Calculated properties

## monoclinic C4CrNbTa4 (C2/m)
DFT-PBE results
magnetic moment: 0.16 μ_B/atom

## BiTaO2Se2, sheet
DFT-PBE results
remark: doubtful
electron work function: 5.57 eV

## monoclinic AlGaO6Sc2 (Cm), at 2.5 GPa
DFT-PBE results
effective mass of electrons: 0.48 m₀

## Co2Si-type dinickel germanide, -0.75% biaxial strain in the (001) plane
WC results
D(E) averaged from about 0.4 eV below to about 0.4 eV above E_F: 0.495 states/eV per atom

## monoclinic AlN4Sc2Y (Cm), +1% biaxial strain in the (001) plane
DFT-PBEsol results
computed minimum direct energy gap: 1.096 eV

## TiTaAl2 (C2/m), -1.5% uniaxial strain along [010]
DFT (r2SCAN) results
lattice constant a: 12.02 Å
b: 3.935 Å
c lattice constant: 9.143 Å
calculated density: 7.249 g/cc
average nearest-neighbour interatomic distance: 2.802 Å
shortest Ta–X distance (X in the first shell): 2.800 Å

## Cd2Zn3Se2Te3 (Cm)
SevenNet-l3i5 (machine-learned potential) results
minimum optical phonon frequency ω_min at the Γ point (imaginary modes negative): 35.30 cm^-1

## hexagonal WSe2 (tungsten diselenide) (P63/mmc), on the lattice of WS2
GW (G0W0 from PBE) results
computed bandgap energy: 0.97 eV
measured: unstrained WSe2 (P63/mmc): band gap 1.21 eV (indirect, bulk)

## rhombohedral CSiTiW (R3m)
MACE-MPA-0 (machine-learned potential) results
G_H: 76.50 GPa
Young's modulus (Voigt–Reuss–Hill average): 201.9 GPa
elastic constant C11: 330.6 GPa
elastic constant C12: 147.5 GPa
elastic constant C13: 119.4 GPa
elastic constant C33: 263.6 GPa

## monoclinic MoSe2Te2Zr (Pm), on the lattice of TiMoSe2Te2
PBE+D3(BJ) results
D(E) averaged from about 0.4 eV below to about 0.4 eV above E_F: 0.640 states/eV per atom

## monoclinic CuCrO2 (cuprous chromite) (C2/m)
DFT-PBEsol results
formation energy: -1.45 eV per atom
measured: CuCrO2 (delafossite 3R, R-3m): formation enthalpy -670.8 kJ/mol (powder, 298 K, third-law analysis of literature emf data with measured heat capacity)

## orthorhombic CGe3Si2Sn2 (Amm2), +1.5% uniaxial strain along [010], other dimensions held
DFT (LDA) results
D(E) averaged from about 0.2 eV below to about 0.2 eV above E_F: 0.123 states/eV per atom

## cubic FeMo4S8 (F-43m)
WC results
D(E) averaged from about 0.4 eV below to about 0.4 eV above E_F: 0.631 states/eV per atom
degree of spin polarisation around E_F: -13.23 %
highest spin magnetic moment among all atomic sites: 3.316 Bohr magnetons

## iron pyrite (FeS2)
hybrid DFT (HSE06) results
computed minimum direct energy gap: 1.904 eV

## Ge3C (P-4m2)
GFN1-xTB (tight binding) results
G_H: 49.04 GPa
Young's modulus (Voigt–Reuss–Hill average): 126.1 GPa
elastic constant C11: 178.8 GPa
elastic constant C12: 52.39 GPa
elastic constant C13: 67.98 GPa
elastic constant C33: 149.4 GPa

## monoclinic Cd2Se3Sn4Te3 (P2/m), at 4 GPa
DFT (r2SCAN) results
lattice constant a: 7.347 Å
b: 4.257 Å
c lattice constant: 10.25 Å
calculated density: 6.833 g/cc
average nearest-neighbour interatomic distance: 2.923 Å
mean Cd-site bond distance (CN = 6): 2.937 Å

## MnO2 (P42nm), at 12 GPa
DFT-PBE results
hole effective mass m_h* harmonically averaged over directions: 1.959 m₀
highest spin magnetic moment among all atomic sites: 2.151 Bohr magnetons
measured: MnO2 (rutile, P42/mnm) at ambient pressure: ordered moment 2.34 μB (for Mn, neutron scattering)

## monoclinic BaSrTi2O6 (BST50) (Cm)
DFT (r2SCAN) results
remark: doubtful: it includes the strain energy of another functional's geometry
formation energy: -3.45 eV per atom

## hexagonal CdO3Zn2 (P63mc)
DFT (r2SCAN) results
cell volume per atom: 13.2 Å³/atom

## AuIn2Sn2 (C2/c), +1.2% uniaxial strain along [001]
PET-OMat-S (machine-learned potential) results
cell volume per atom: 26.0 Å³/atom

## hexagonal CoW (P-6m2)
DFT-PBEsol results
cell volume per atom: 13.1 Å³/atom

## rhombohedral B3P4Sb (R3m), at 3 GPa
BLYP results
computed bandgap energy: 0.00 eV

## NbVN2 (Pmm2), +1.6% biaxial strain in the (001) plane
DFT-PBE results
first-shell N bond distance (max.): 2.206 Å
lattice strain perpendicular to the (001) planes: -0.835 %

## monoclinic Si4Ti3Zr (Pm), -0.5% biaxial strain in the (001) plane
PET-MAD-S 1.6 (machine-learned potential) results
cell volume per atom: 15.5 Å³/atom

## InGaN2 (P3m1), +3% uniaxial strain along [11-20], other dimensions held
GFN1-xTB (tight binding) results
energy difference ΔE with respect to the unstrained lattice: 5.335 meV/atom
σ (uniaxial, tension positive): 3.841 GPa

## tetragonal Cd2Te3Zn (I-4m2)
PET-MAD-S 1.6 (machine-learned potential) results
G_H: 16.31 GPa
Young's modulus (Voigt–Reuss–Hill average): 43.16 GPa
elastic constant C11: 66.16 GPa
elastic constant C12: 20.79 GPa
elastic constant C13: 34.11 GPa
elastic constant C33: 55.70 GPa

## KBi2 (Fd-3m)
DFT (r2SCAN) results
compression modulus: 32 GPa

## orthorhombic AsB4NP2 (Amm2)
GFN1-xTB (tight binding) results
hole effective mass m_h* harmonically averaged over directions: 0.226 m₀

## hexagonal GePd4Pt (P-6m2)
DFT (LDA) results
D(E) averaged from about 0.2 eV below to about 0.2 eV above E_F: 0.853 states/eV per atom

## cubic HfO6Sr2Zr (Fm-3m)
DFT (r2SCAN) results
formation energy: -3.58 eV per atom

## SnSe2 (tin diselenide), two-dimensional (2D) nanosheet
DFT-PBEsol results
remark: without LO-TO splitting
maximum zone-center phonon frequency (no LO-TO splitting): 258 cm^-1

## monoclinic AlAsGa3P3 (Cm), +3% biaxial strain in the (010) plane, other dimensions held
HSE06@PBE results
computed minimum direct energy gap: 1.863 eV